## NbFePb₂O₆ [No. 123], biaxially strained by +1% in the (100) plane
SevenNet-0 (machine-learned potential) results
strain energy: 2.168 meV/atom
direction-averaged in-plane stress σip (positive for tension): 2.560 GPa

## Ga2PAs [P3m1]
PBEsol results
remark: without LO-TO splitting
highest optical phonon frequency at Γ: 350 cm-1

## Ti [No. 225]
PBE results
cell volume per atom: 17 Å³ per atom
measured: Ti (P63/mmc): volume 17.66 Å³/atom (diffraction)

## V₄CN₃ [No. 156], at 1.5 gigapascals
optB88-vdW results
cell volume per atom: 11 Å³ per atom